DFT results

Q: What does r2SCAN give for orthorhombic SrZn$_3$O$_4$ (strontium zinc oxide) in Pmn2$_1$, #31?
A: The volume is 13.6 Å3/atom.

Q: What does r2SCAN give for GaRuNbO6 in P-1?
A: The volume is 10.6 Å3/atom.

Q: What does r2SCAN+U+rVV10 give for rhombohedral C$_3$CrO$_6$ in R$\bar{3}$c, #167?
A: The volume is 13.2 Å3/atom.

Task: estimate the r2SCAN result for rhombohedral CrNiSi$_2$ (chromium nickel silicide) in R3, #146 (NSP calculation).
Answer: volume 11.4 Å3/atom

Q: What does r2SCAN give for La3Th4Ga3 in P4bm?
A: The volume is 29.4 Å3/atom.

Task: estimate the r2SCAN result for triclinic AlF$_7$Se in P1, #1 (NSP calculation).
Answer: volume 14.9 Å3/atom

Q: What does r2SCAN give for TiO2 in P42/nmc?
A: The volume is 15.2 Å3/atom.
In the lab, TiO2 (P42/mnm) shows a volume of 10.39 Å³/atom (300 K, diffraction).

Q: What does PBEsol give for orthorhombic Ta-Pt-Sn compound Ta$_2$PtSn$_3$ in Pmma, #51?
A: The volume is 20.0 Å3/atom.

Q: What does r2SCAN+rVV10 give for GeTeS in P-4?
A: The volume is 28.5 Å3/atom.

Task: estimate the r2SCAN+rVV10 result for monoclinic P$_4$Sb$_2$Zn$_3$ in P2$_1$/c, #14.
Answer: volume 22.8 Å3/atom

Q: What does r2SCAN give for tetragonal Ti-Cr-Sn compound Ti$_2$CrSn$_4$ in P4/mmm, #123?
A: The volume is 21.7 Å3/atom.

Task: estimate the r2SCAN+rVV10 result for monoclinic TaWS$_5$ (tantalum tungsten sulfide) in Pc, #7 (NSP calculation).
Answer: volume 19.2 Å3/atom

Q: What does r2SCAN give for orthorhombic Fe$_2$Co$_4$AlGe (iron cobalt aluminum germanide) in Amm2, #38?
A: The volume is 11.5 Å3/atom.

Task: estimate the r2SCAN result for KInSe2 in R-3m.
Answer: volume 27.4 Å3/atom
As measured, KInSe2 (C2/c) has a volume of 31.17 Å³/atom (diffraction).

Task: estimate the r2SCAN result for monoclinic O$_5$PdSbY in P2$_1$/c, #14 (NSP calculation).
Answer: volume 12.4 Å3/atom

Task: estimate the r2SCAN result for orthorhombic Sc$_2$Si (scandium silicide) in Pmma, #51.
Answer: volume 20.4 Å3/atom